Calculations on Hf2ZrNb2S10 in P3m1 with r²SCAN+D3(BJ) yield a cell length a of 3.539 Å and a c-axis length of 29.30 Å.
Calculations on Ag substituting for Au (next to 4 Al, 1 Au and 5 Mn) in Mn2Au3Al in P4mm (1 in 12) with r2SCAN yield a cell length a of 3.425 Å, a c-axis length of 8.459 Å, an average of the 10 shortest interatomic distances from the doping site of 2.830 Å and a lattice volume change on a per-atom basis of 0.063 %.
With PBEsol, we obtain for Sr₂CuO₃ in Immm a cell length a of 3.487 Å, a lattice constant b of 3.911 Å and a c-axis length of 12.48 Å. In the lab, it shows a = 12.709, b = 3.914, c = 3.499 Å (orthorhombic, linear Cu-O chains, powder X-ray diffraction, on the paper's own axes).
Calculations on Zn replacing S (ZnS) (site 2 of 3) in HfS₃ in P2₁/m (on 1 of 24 sublattice sites) with r²SCAN+D3(BJ) yield a cell length a of 5.132 Å, a lattice constant b of 3.580 Å, a c-axis length of 8.956 Å, a mean distance between the dopant and the closest atom of 2.135 Å and a lattice volume change on a per-atom basis of 0.254 %.
With r2SCAN, we obtain for P replacing Se (PSe) (site 3 of 4) in Cd₅HgSe₆ in R3 (on 1 of 12 sublattice sites) a cell length a of 7.467 Å, a c-axis length of 21.37 Å, an average of the 4 shortest interatomic distances from the doping site of 2.508 Å and a lattice volume change on a per-atom basis of -1.108 %.
Calculations on Mg replacing Zn (MgZn) in FeZn₂Al₆ in P31m (on 1 of 12 sublattice sites) with r2SCAN yield a cell length a of 7.121 Å, a c-axis length of 3.023 Å, an average of the 11 shortest interatomic distances from the doping site of 2.813 Å and a lattice volume change on a per-atom basis of 1.088 %.
Calculations on Ga replacing Ge (GaGe) (next to 6 Co and 3 Ti) in TiCoGe in P31m (on 1 of 9 sublattice sites) with PBEsol yield a cell length a of 6.072 Å, a c-axis length of 3.742 Å, an average of the 9 shortest interatomic distances from the doping site of 2.474 Å and a lattice volume change on a per-atom basis of 0.180 %.
With r2SCAN, we obtain for Sn substituting for Nb in TiNb2Mo in Fm-3m (1 in 32) a cell length a of 6.476 Å, an average of the 8 shortest interatomic distances from the doping site of 2.899 Å and a lattice volume change on a per-atom basis of 0.433 %.
Calculations on vanadium replacing Mo in Mo₂Cr₃Fe in R3̄m (on 1 of 8 sublattice sites) with r2SCAN yield a cell length a of 4.685 Å, a c-axis length of 11.85 Å, an average of the 16 shortest interatomic distances from the doping site of 2.797 Å and a lattice volume change on a per-atom basis of -0.547 %.
Calculations on La₄PdSeO₂ in P2/m with PBEsol yield a cell length a of 6.982 Å, a lattice constant b of 3.831 Å, a c-axis length of 6.744 Å, a ρ_calc of 7.496 g/cc, a nearest-neighbor distance averaged over all atoms of 2.693 Å and a mean interatomic distance between oxygen and its 6 nearest neighbouring atoms of 2.609 Å.
Calculations on MgSnZn₂O₄ in Cm with r2SCAN yield a cell length a of 12.20 Å, a lattice constant b of 3.341 Å, a c-axis length of 5.583 Å, a ρ_calc of 5.373 g/cc, a nearest-neighbor distance averaged over all atoms of 1.993 Å and a conventional unit cell angle β of 113.4 deg.
Calculations on S replacing O (SO) in delafossite CuInO₂ (6.25% S doping) with HSE06 yield a cell length a of 3.342 Å, a c-axis length of 17.61 Å, a mean distance between the dopant and the closest atom of 2.004 Å and a lattice volume change on a per-atom basis of 3.517 %.
Calculations on BaCF in C2/m with r2SCAN yield a cell length a of 7.712 Å, a lattice constant b of 4.383 Å and a c-axis length of 7.662 Å.
Calculations on Ca₂Au₄Zn₃Ga in C222 with r2SCAN yield a cell length a of 5.995 Å, a lattice constant b of 6.031 Å and a c-axis length of 11.07 Å.
With r2SCAN, we obtain for SrB₂MnO₆ in R3̄ a cell length a of 4.791 Å and a c-axis length of 16.35 Å.
Calculations on Sb replacing Te (SbTe) (site 2 of 4) in Cd₃STe₂ in P1 (on 1 of 8 sublattice sites) with r2SCAN yield a cell length a of 4.397 Å, a lattice constant b of 7.792 Å, a c-axis length of 11.96 Å, an average of the 4 shortest interatomic distances from the doping site of 2.749 Å and a lattice volume change on a per-atom basis of -0.375 %.